Simulation summary

[PET-OMat-S (machine-learned potential)] monoclinic N5Nb2Zr3 in #12: bulk elastic modulus = 254 GPa
[hybrid DFT (HSE06)] tetragonal AsS3Sc4 in #139, neutral vacant S site (Va_S) (site 1 of 2), 32-atom cell, from the pure elements (remark: doubtful: it includes the strain energy of another functional's geometry): E_form = 4.23 eV
[DFT (r2SCAN)] Ca2Mg3La in P4/mmm: mean density of states in a window of roughly ±0.4 eV centred on E_F = 0.918 states/eV per atom
[DFT (PBEsol)] monoclinic P2Se6TlY in #4, neutral P-on-Se antisite defect (P_Se) (site 6 of 6), 40-atom cell, from the pure elements: E_form = 1.78 eV
[DFT (r2SCAN)] CsCl-type AlRh, Ti replacing Al (Ti_Al), 1 in 16: mean density of states in a window of roughly ±0.4 eV centred on E_F = 0.364 states/eV per atom
[DFT (r2SCAN)] monoclinic Cu3SSbTe3 in #8: density ρ = 5.907 g cm⁻³, mean NN distance = 2.416 Å, average distance between S and its 4 nearest neighbours = 2.337 Å, average distance between Te and its 4 nearest neighbours = 2.638 Å
[PBEsol+SOC] tetragonal O2Pr2Te(101) slab in #139, 3.8 Å film: calculated E_gap = 0.00 eV; vs experiment: bulk O2Pr2Te (I4/mmm): band gap = 2.6 eV (powder, diffuse reflectance)
[SevenNet-0 (machine-learned potential)] trigonal CuIn2Ni2 in #164: V/N = 16.1 Å3/atom